Computed values

[DFT-PBE] RuZrSi [P-62m, no. 189], biaxially strained by -3% in the (0001) plane: D(E) averaged from about 0.2 eV below to about 0.2 eV above EF = 0.474 states/eV per atom, strain energy Es = 27.97 meV/atom, mean biaxial stress (tension positive) = -9.130 GPa
[GFN1-xTB (tight binding)] CSi7 [Amm2, no. 38]: D(E) averaged from about 0.2 eV below to about 0.2 eV above EF = 0.144 states/eV per atom
[DFT-PBEsol] NiNaS2 [C2/c, no. 15]: D(E) averaged from about 0.2 eV below to about 0.2 eV above EF = 0.608 states/eV per atom
[DFT-r2SCAN] NiRu3 [P-6m2, no. 187]: D(E) averaged from about 0.2 eV below to about 0.2 eV above EF = 0.924 states/eV per atom, average vF = 4.390 10⁵ m/s, VRH shear modulus G = 152.3 GPa, Hill-averaged Young's modulus = 390.7 GPa, elastic tensor component C11 = 533.2 GPa, elastic tensor component C12 = 194.6 GPa
[DFT-PBEsol] AlNi [R-3m, no. 166]: D(E) averaged from about 0.2 eV below to about 0.2 eV above EF = 0.388 states/eV per atom, average vF = 6.390 10⁵ m/s, VRH shear modulus G = 66.85 GPa, Hill-averaged Young's modulus = 175.5 GPa, elastic tensor component C11 = 241.1 GPa, elastic tensor component C12 = 106.7 GPa [expt.: AlNi (Pm-3m): shear modulus 76 GPa, Young's modulus 183.1 GPa (ultrasonic pulse-echo)]
[DFT (LDA)] Sn2Ga2Ni3 [Cm, no. 8], uniaxial [100] strain of +1%: D(E) averaged from about 0.2 eV below to about 0.2 eV above EF = 0.448 states/eV per atom, strain energy Es = 0.390 meV/atom, uniaxial stress (tension positive) = 1.072 GPa
[DFT-PBE] Ti7Nb [Im-3m]: D(E) averaged from about 0.2 eV below to about 0.2 eV above EF = 2.172 states/eV per atom
[DFT-PBE] body-centered cubic Sr: D(E) averaged from about 0.2 eV below to about 0.2 eV above EF = 1.142 states/eV per atom
[revTPSS] Ge5C3 [P3m1, no. 156]: D(E) averaged from about 0.2 eV below to about 0.2 eV above EF = 0.325 states/eV per atom
[AM05] Al2Mo [Cmmm, no. 65]: D(E) averaged from about 0.2 eV below to about 0.2 eV above EF = 0.716 states/eV per atom
[r2SCAN+rVV10] ZrTi3Si4 [Pm]: D(E) averaged from about 0.2 eV below to about 0.2 eV above EF = 0.279 states/eV per atom
[PBE+D3(BJ)] InAgOS [P3m1, no. 156]: D(E) averaged from about 0.2 eV below to about 0.2 eV above EF = 0.406 states/eV per atom
[DFT-PBEsol] NiNd2O4 [I4/mmm, no. 139]: D(E) averaged from about 0.2 eV below to about 0.2 eV above EF = 1.844 states/eV per atom, spin polarisation near the Fermi level = 90.86 %, maximum spin magnetic moment on a single atom = 2.670 Bohr magnetons [expt.: NiNd2O4 (low-temperature tetragonal (LTT) Ruddlesden-Popper, P42/ncm): ordered moment 3.2 μB (powder, for Nd, 1.5 K, earlier experiment)]
[r2SCAN+D3(BJ)] fcc Ag: D(E) averaged from about 0.2 eV below to about 0.2 eV above EF = 0.254 states/eV per atom, average vF = 14.81 10⁵ m/s
[GFN1-xTB (tight binding)] PbSi4C3Ge2 [I-4m2], on the lattice of SnSi4C3Ge2: D(E) averaged from about 0.2 eV below to about 0.2 eV above EF = 0.070 states/eV per atom
[DFT-PBE] Sn4IrLa2 [Amm2, no. 38], biaxially strained by +2% in the (010) plane: D(E) averaged from about 0.2 eV below to about 0.2 eV above EF = 0.566 states/eV per atom, strain energy Es = 7.038 meV/atom, mean biaxial stress (tension positive) = 2.045 GPa
[vdW-DF] CrZr2CN2 [P-3m1, no. 164]: D(E) averaged from about 0.2 eV below to about 0.2 eV above EF = 0.269 states/eV per atom, spin polarisation near the Fermi level = -29.39 %, maximum spin magnetic moment on a single atom = 2.362 Bohr magnetons
[DFT-PBEsol] PdIrSi2 [Pmm2, no. 25]: D(E) averaged from about 0.2 eV below to about 0.2 eV above EF = 0.289 states/eV per atom, average vF = 5.624 10⁵ m/s, VRH shear modulus G = 85.51 GPa, Hill-averaged Young's modulus = 226.5 GPa, Poisson's ratio (Voigt–Reuss–Hill average) = 0.324, polycrystalline P-wave velocity = 5.519 km s⁻¹
[DFT-PBE] Mo3Nb [Cmmm, no. 65]: D(E) averaged from about 0.2 eV below to about 0.2 eV above EF = 0.505 states/eV per atom, average vF = 7.024 10⁵ m/s
[DFT-PBEsol] MoVSr2O6 [Fm-3m, no. 225] (remark: not the ground state; doubtful): D(E) averaged from about 0.2 eV below to about 0.2 eV above EF = 0.348 states/eV per atom, VRH shear modulus G = 102.7 GPa, Hill-averaged Young's modulus = 262.9 GPa, elastic tensor component C11 = 360.9 GPa, elastic tensor component C12 = 119.2 GPa, elastic tensor component C44 = 92.04 GPa
[DFT-r2SCAN] Hf4CN2 [I-4m2, no. 119], uniaxial [110] strain of -0.75%: D(E) averaged from about 0.2 eV below to about 0.2 eV above EF = 0.536 states/eV per atom, strain energy Es = 0.600 meV/atom, uniaxial stress (tension positive) = -1.909 GPa
[DFT-PBE] WIrO5 [Amm2, no. 38], +1.6% biaxial strain in (001), no Poisson relaxation: D(E) averaged from about 0.2 eV below to about 0.2 eV above EF = 0.296 states/eV per atom, maximum spin magnetic moment on a single atom = 0.000 Bohr magnetons, strain energy Es = 11.24 meV/atom, mean biaxial stress (tension positive) = 8.481 GPa
[DFT-PBE] Sn2CuAu [P-3m1, no. 164]: D(E) averaged from about 0.2 eV below to about 0.2 eV above EF = 0.322 states/eV per atom, average vF = 11.71 10⁵ m/s
[DFT-r2SCAN] TiSmO2S [P4/mmm, no. 123]: D(E) averaged from about 0.2 eV below to about 0.2 eV above EF = 1.059 states/eV per atom, spin polarisation near the Fermi level = 86.59 %, maximum spin magnetic moment on a single atom = 5.337 Bohr magnetons
[DFT (LDA)] AlBAs2 [C2/m]: D(E) averaged from about 0.2 eV below to about 0.2 eV above EF = 0.108 states/eV per atom
[WC] Ti2ZrN3 [Immm, no. 71]: D(E) averaged from about 0.2 eV below to about 0.2 eV above EF = 0.410 states/eV per atom
[DFT-PBE] NbTaNa2S6 [P4/m, no. 83], at 6 GPa: D(E) averaged from about 0.2 eV below to about 0.2 eV above EF = 0.183 states/eV per atom
[DFT-PBE] Al5Zn2 [C2/m, no. 12], biaxially strained by -3% in the (001) plane: D(E) averaged from about 0.2 eV below to about 0.2 eV above EF = 0.379 states/eV per atom, mean biaxial stress (tension positive) = -1.475 GPa
[rSCAN] Hf3BC2 [I4/mmm, no. 139], at 12 GPa: D(E) averaged from about 0.2 eV below to about 0.2 eV above EF = 0.245 states/eV per atom
[DFT-PBE] Sn2Zn3Ag3 [Pmm2, no. 25], +2.25% shear deformation between [010] and [001] (remark: doubtful): D(E) averaged from about 0.2 eV below to about 0.2 eV above EF = 0.330 states/eV per atom
[PW91] GaNaTe2, 2D form (remark: doubtful): D(E) averaged from about 0.2 eV below to about 0.2 eV above EF = 0.300 states/eV per atom
[DFT (LDA)] Pb3Sr [Pm-3m, no. 221] (remark: doubtful): D(E) averaged from about 0.2 eV below to about 0.2 eV above EF = 0.490 states/eV per atom, average vF = 4.705 10⁵ m/s